DFT results

| crystal | space group | case | method | remark | result | lab value |
|---|---|---|---|---|---|---|
| TiZrO4 | R-3m | at 3 GPa | rigid-ion Morse (force field) | - | average volume per atom 10.4 Å³ per atom | - |
| HfSiO4 | F-43m | - | DFT-PBE | - | average volume per atom 23.1 Å³ per atom | HfSiO4 (I41/amd): volume 10.73 Å³/atom (diffraction) |
| CuPt-ordered GaP₀.₅As₀.₅ | - | ε_biax = +2% in the (0001) plane | GFN1-xTB (tight binding) | - | average volume per atom 23.8 Å³ per atom | - |
| B3NPAs | P3m1 | - | DFT-r2SCAN | doubtful: the gap is so narrow that the bands may be crossed or inverted | calculated direct band gap 0.107 eV | - |
| tetragonal Mn₂PtPd₅ | No. 123 | - | AM05 | - | average volume per atom 14.2 Å³ per atom | - |
| trigonal NiZnSn₂ | No. 164 | - | DFT-PBEsol | - | enthalpy of formation -0.19 eV per atom | - |
| A15 Cr₃Si | - | ε_biax = -3.6% in the (111) plane | DFT-PBEsol | - | density of states within about 0.2 eV of the Fermi energy 0.679 states/eV per atom | - |
| monoclinic Al₄PAs₂Sb | No. 8 | - | DFT-PBE | without LO-TO splitting | top zone-centre optical mode 402 cm^-1 | - |
| orthorhombic TiP₂S₆ | No. 43 | - | DFT-PBEsol | - | hole eff. mass (directional harmonic avg.) 1.359 m_e | - |
| HfZrO4 | Pmmn | at 4.5 GPa | DFT-PBEsol | - | cell parameter a 3.549 angstrom; b-axis lattice constant 3.549 angstrom; lattice parameter c 10.20 angstrom; crystallographic density D_x 8.627 g/cc; mean nearest-neighbour distance 2.066 angstrom; shortest Hf nearest-neighbour distance 2.060 angstrom | - |
| Hf3ZrO8 | P4/mmm | - | MACE-MPA-0 (machine-learned potential) | - | average volume per atom 11.0 Å³ per atom | - |
| TaNb3VN5 | R3m | at 4 GPa | DFT-r2SCAN | - | calculated energy band gap 0.00 eV | - |
| rutile-type SiO₂ | - | [110], [001] shear strain component = +0.75% | DFT-PBEsol | doubtful: differences from other cells or methods may come from unequal k-meshes, smearings or other settings | static ε_r 10.6 | unstrained SiO2 (amorphous, fused quartz): static permittivity 3.9 (at 1 MHz) |
| tetragonal PbCuO₂ | No. 123 | - | MACE-MPA-0 (machine-learned potential) | - | lowest optical-branch frequency at the BZ center (negative for an imaginary mode) -116.7 cm^-1 | - |
| orthorhombic BaCoOSe | No. 63 | - | DFT-PBE | - | average volume per atom 20.8 Å³ per atom | - |
| monoclinic Ti₃Se₂O₄ | No. 5 | ε_biax = +3% in the (001) plane | PET-OMat-S (machine-learned potential) | - | elastic strain energy 5.291 meV per atom; direction-averaged in-plane stress σ_ip (positive for tension) 1.083 GPa | - |